DFT results

formula & space group & theory & Debye characteristic temperature from elastic data [K] & expt. \\
\hline
RbSr2AsBr2 & P-6m2 & PBEsol & 188.1 & - \\
Al2AsSb & P-4m2 & revPBE & 324.3 & - \\
CsGaF4 & I-4m2 & r2SCAN & 182.3 & - \\
Mo3B & Cmcm & PBE & 491.5 & - \\
NaTlZn$_2$F$_6$ & Pmm2, #25 & PBEsol & 302.9 & - \\
MoRu & P4/mmm, #123 & PBEsol & 469.7 & - \\
Pb2HfTiO6 & P4mm & r2SCAN & 331.8 & - \\
cinnabar-type HgSe & - & LDA & 162.7 & HgSe (F-43m): Debye temperature 151 K (from elastic constants, 10 MHz pulse-echo elastic constants) \\